Computed values

Compound & Space group & Case & Theory & Result & measured \\
\hline
Al$_8$As$_7$Bi & Pmm2 & neutral antisite Al on the As sublattice (AlAs) (site 3 of 5), 32-site supercell & HSE06 & calculated width of the largest electronic gap close to E$_F$ 0.747 eV; calculated E$_{LUMO}$ − E$_{HOMO}$ 0.000 eV; highest spin magnetic moment among all atomic sites 0.001 μB & - \\
AlGa3N4 & P3m1 & neutral N vacancy (site 3 of 4), 32-atom cell & r²SCAN & calculated width of the largest electronic gap close to E$_F$ 2.093 eV; calculated E$_{LUMO}$ − E$_{HOMO}$ 0.000 eV & Al0.25Ga0.75N (alloy): optical gap = 4.2 eV (film, nanostructure, 10 K, approximate absorption edge, waveguide layer in GaN quantum dot heterostructure, photoluminescence excitation) \\
W3MoTe8 & Pmm2 & neutral Mo-on-W antisite (site 2 of 3), 24-atom cell & rev-vdW-DF2 & calculated width of the largest electronic gap close to E$_F$ 0.780 eV; calculated E$_{LUMO}$ − E$_{HOMO}$ 0.780 eV & - \\
LaYH$_2$O$_4$ & Pm & neutral O monovacancy (VO) (site 1 of 4), 32-site supercell & HSE06@PBE & calculated width of the largest electronic gap close to E$_F$ 4.013 eV; calculated E$_{LUMO}$ − E$_{HOMO}$ 1.606 eV & - \\
WMoP2Cl2 & P3m1 & neutral Mo-on-W antisite, under +2.25% of biaxial strain in the (0001) plane, 24-atom cell & HSE06 & calculated width of the largest electronic gap close to E$_F$ 0.941 eV; calculated E$_{LUMO}$ − E$_{HOMO}$ 0.941 eV & - \\
ordered HfSn$_{0.5}$Si$_{0.5}$O$_4$ & I-4m2 & Ge substitutional on Si (GeSi), 1/4 substitution & PBE & calculated width of the largest electronic gap close to E$_F$ 3.427 eV; calculated E$_{LUMO}$ − E$_{HOMO}$ 3.427 eV & - \\
ordered Cd$_{0.5}$Zn$_{0.5}$S & P-4m2 & Al substitutional on Cd (AlCd), 1/8 substitution & PBEsol & calculated width of the largest electronic gap close to E$_F$ 1.415 eV; calculated E$_{LUMO}$ − E$_{HOMO}$ 0.000 eV & - \\
ordered In$_{0.25}$Ga$_{0.75}$Te$_{0.25}$Se$_{0.75}$ & P3m1 & neutral Se monovacancy (VSe) (site 1 of 3), 32-atom supercell, -2.4% in-plane biaxial strain, (0001)-oriented in the ordered crystal's frame & HSE06@PBE & calculated width of the largest electronic gap close to E$_F$ 0.590 eV; calculated E$_{LUMO}$ − E$_{HOMO}$ 0.590 eV & - \\
RuGeS & Pmn21 & - & rev-vdW-DF2 & calculated width of the largest electronic gap close to E$_F$ 0.681 eV; calculated E$_{LUMO}$ − E$_{HOMO}$ 0.681 eV & - \\
ordered ScIn$_{0.5}$Ga$_{0.5}$O$_3$ & R3 & neutral Sc monovacancy (VSc) (site 1 of 2), 40-site supercell & HSE06 & calculated width of the largest electronic gap close to E$_F$ 2.760 eV; calculated E$_{LUMO}$ − E$_{HOMO}$ 1.490 eV; net magnetic moment of the simulation cell (spin only) 3 μB; highest spin magnetic moment among all atomic sites 0.726 μB & - \\
TiSnS$_3$Se & P3m1 & biaxially strained by +1.6% in the (0001) plane & r²SCAN+rVV10 & calculated width of the largest electronic gap close to E$_F$ 0.286 eV; calculated E$_{LUMO}$ − E$_{HOMO}$ 0.286 eV & - \\
ordered MgS$_{0.5}$Te$_{0.5}$ & Cm & - & HSE03 & calculated width of the largest electronic gap close to E$_F$ 2.528 eV; calculated E$_{LUMO}$ − E$_{HOMO}$ 2.528 eV & - \\
YSc$_4$N$_5$ & C2/m & - & PBE0 & calculated width of the largest electronic gap close to E$_F$ 1.675 eV; calculated E$_{LUMO}$ − E$_{HOMO}$ 1.675 eV & - \\
ordered Zn$_{0.5}$Cd$_{0.5}$In$_2$S$_4$ & I-4m2 & Hf substitutional on In (HfIn), 1/8 substitution & r²SCAN+rVV10 & calculated width of the largest electronic gap close to E$_F$ 1.862 eV; calculated E$_{LUMO}$ − E$_{HOMO}$ 0.000 eV & - \\
cubic zinc sulphide & - & - & PBEsol & calculated width of the largest electronic gap close to E$_F$ 1.893 eV; calculated E$_{LUMO}$ − E$_{HOMO}$ 1.893 eV & band gap = 3.8 eV (cubic, single crystal) \\
selenium & P3$_1$21 & substitutional P (PSe), 1/27 substitution & r²SCAN+rVV10 & calculated width of the largest electronic gap close to E$_F$ 0.298 eV; calculated E$_{LUMO}$ − E$_{HOMO}$ 0.000 eV & undoped Se (P3121): band gap = 1.79 eV \\
germanium monotelluride & - & Sb substitutional on Ge (SbGe) in a sheet, 12.5% Sb-doped & r²SCAN & calculated width of the largest electronic gap close to E$_F$ 0.522 eV; calculated E$_{LUMO}$ − E$_{HOMO}$ 0.000 eV & - \\
MgCdSi2As4 & I-4 & Sn substituting for As, 1 in 20 & optB88-vdW & calculated width of the largest electronic gap close to E$_F$ 0.628 eV; calculated E$_{LUMO}$ − E$_{HOMO}$ 0.000 eV & - \\
ordered MoS$_{0.75}$Se$_{0.75}$Te$_{0.5}$ & P3m1 & neutral antisite Te on the Se sublattice (TeSe) (site 1 of 3), 36-site supercell & PBE+D3(BJ) & calculated width of the largest electronic gap close to E$_F$ 0.269 eV; calculated E$_{LUMO}$ − E$_{HOMO}$ 0.269 eV & - \\
ordered Hf$_{0.5}$Zr$_{0.5}$SiO$_4$ & I-4m2 & neutral antisite Zr on the Si sublattice (ZrSi) (site 1 of 2), 36-site supercell & PBE & calculated width of the largest electronic gap close to E$_F$ 4.706 eV; calculated E$_{LUMO}$ − E$_{HOMO}$ 4.706 eV & - \\
monoclinic ZrO2 & P21/c & neutral O vacancy (3-fold site), 24-atom cell & PBEsol & calculated width of the largest electronic gap close to E$_F$ 2.805 eV; calculated E$_{LUMO}$ − E$_{HOMO}$ 0.544 eV & undoped ZrO2 (monoclinic, P21/c): band gap = 5.83 eV (direct) \\
ordered In$_{0.5}$Al$_{0.5}$N & P3m1 & neutral N self-interstitial (N$_{\mathrm{i}}$), 36-site supercell & PBEsol & calculated width of the largest electronic gap close to E$_F$ 0.429 eV; calculated E$_{LUMO}$ − E$_{HOMO}$ 0.429 eV & In0.5Al0.5N (alloy, wurtzite, P63mc): optical gap = 2.56 eV (film, sputtered on sapphire, degenerate n-type 10^20-10^21 cm-3, Burstein-Moss shifted) \\
MoSSe & P-6m2 & Br substituting for S, 1 in 8 & PBEsol & calculated width of the largest electronic gap close to E$_F$ 0.346 eV; calculated E$_{LUMO}$ − E$_{HOMO}$ 0.000 eV & MoSSe (P3m1): optical gap = 1.68 eV (film, 1 layer, photoluminescence) \\
BeSO4 & I-4 & neutral F interstitial, 30-atom cell & PBE & calculated width of the largest electronic gap close to E$_F$ 6.598 eV; calculated E$_{LUMO}$ − E$_{HOMO}$ 0.000 eV & - \\